AuCuHf4 (space group C2/m, no. 12), (001)-plane biaxial strain: -3% by DFT (PBE) -> volume 19.1 Å³ per atom
L12 Co3Ti (space group Pm-3m, no. 221) by DFT (PBEsol) -> volume 11.1 Å³ per atom; vs measured: volume 11.38 Å³/atom (diffraction)
NaNbF3 (space group Pm-3m), at 12 GPa by PET-OMat-S (machine-learned potential) -> volume 14.7 Å³ per atom
In2Ga2P3Sb (space group Amm2) by PBEsol+D3 -> volume 24.8 Å³ per atom
O6Pb2SnZr (space group P4/mmm, no. 123) by MACE-MPA-0 (machine-learned potential) -> volume 14.4 Å³ per atom
Ag3AuSn4 (space group Pmma, no. 51) by vdW-DF-cx -> volume 23.2 Å³ per atom
KZnP (space group P63/mmc), -1% biaxial strain in the (0001) plane by PET-OMat-S+D3(BJ) (machine-learned potential) -> volume 23.4 Å³ per atom; vs measured: unstrained KZnP (P63/mmc): volume 24.48 Å³/atom (diffraction)
lithium niobite (LiNbO2) (space group P63/mmc, no. 194) by DFT-LDA -> volume 9.1 Å³ per atom; vs measured: volume 9.66 Å³/atom (diffraction)
IrSi2 (space group Fm-3m, no. 225), +2.4% axial strain in the [001] direction by DFT (PBEsol) -> volume 15.3 Å³ per atom
Si3Sn (space group Fmm2, no. 42), (010)-plane biaxial strain: +0.75% by SevenNet-l3i5 (machine-learned potential) -> volume 25.2 Å³ per atom
CdO5Se2 (space group C2/c, no. 15) by SevenNet-l3i5 (machine-learned potential) -> volume 16.6 Å³ per atom; vs measured: volume 14.89 Å³/atom (298 K, diffraction)
rhodochrosite (MnCO3) (space group R-3c) by PBEsol+U (remark: not the ground state) -> volume 10.2 Å³ per atom; vs measured: volume 10.28 Å³/atom (diffraction)
BaCuGaP2 (space group I-4m2, no. 119) by DFT (PBE) -> volume 20.9 Å³ per atom
MgBeTe4 (space group P21/c) by PET-OMAD-S (machine-learned potential) -> volume 25.2 Å³ per atom
wurtzite InN (space group P63mc), +2% biaxial strain in the (0001) plane by PET-OMat-S+D3(BJ) (machine-learned potential) -> volume 16.1 Å³ per atom; vs measured: unstrained InN (P63mc): volume 15.39 Å³/atom (diffraction)
MoO12W3 (space group Pmm2, no. 25), +2.4% axial strain in the [010] direction by DFT (PBE) -> volume 14.5 Å³ per atom
GaInTe2 (space group I4/mcm, no. 140), at 4 GPa, starting from the I4/mcm structure by DFT (PBE) -> volume 27.5 Å³ per atom
hcp scandium (space group P63/mmc, no. 194), P = 3 GPa by MACE-MPA-0 (machine-learned potential) -> volume 22.8 Å³ per atom; vs measured: Sc (P63/mmc) at ambient pressure: volume 25.00 Å³/atom (diffraction)
Hf4CrCN4 (space group R3m) by DFT (PBEsol) -> volume 10.9 Å³ per atom
Mn3GaN (space group P4/mmm), -1.5% biaxial strain in the (001) plane by MACE-MPA-0 (machine-learned potential) (remark: not the ground state) -> volume 10.8 Å³ per atom; vs measured: unstrained Mn3GaN (Pm-3m): volume 11.85 Å³/atom (diffraction)
HfGeO4 (space group I41/a) by MACE-MPA-0+D3(BJ) (machine-learned potential) -> volume 10.4 Å³ per atom; vs measured: volume 10.34 Å³/atom (diffraction)
B2CaO6Sn (space group R-3, no. 148), P = 16 GPa by DFT (PBE) -> volume 10.2 Å³ per atom; vs measured: B2CaO6Sn (R-3) at ambient pressure: volume 10.96 Å³/atom (diffraction)
RuCo3Si4 (space group R3) by PET-OMat-S (machine-learned potential) -> volume 11.5 Å³ per atom
HfO6RuSr2 (space group P4/mbm, no. 127), (001)-plane biaxial strain: -2% by PET-MAD-S 1.6 (machine-learned potential) -> volume 12.4 Å³ per atom
F2NaTl (space group R-3m, no. 166) by DFT (PBEsol) -> volume 16.2 Å³ per atom
GeO4Ti (space group Cmmm, no. 65) by rigid-ion Morse (force field) -> volume 9.9 Å³ per atom
Co2Cu (space group P4/mmm) by RPBE -> volume 14.3 Å³ per atom
CoGeNiSi (space group P21, no. 4) by DFT (PBE) -> volume 12.0 Å³ per atom
Hf3O8Zr (space group P1, no. 1), (001)-plane biaxial strain: -0.75% by MACE-MPA-0 (machine-learned potential) -> volume 11.3 Å³ per atom
NiPtTe2 (space group R3m, no. 160), (0001)-plane biaxial strain: -0.5% by PBE+D3(BJ) -> volume 20.5 Å³ per atom
AgAuCu2 (space group Pmm2, no. 25) by PET-MAD-S 1.6 (machine-learned potential) -> volume 14.7 Å³ per atom
titanium tetrabromide (TiBr4) (space group C2/c, no. 15), (001)-plane biaxial strain: -1.2% by PET-MAD-S 1.6+D3(BJ) (machine-learned potential) -> volume 29.0 Å³ per atom; vs measured: unstrained TiBr4 (Pa-3): volume 35.67 Å³/atom (diffraction)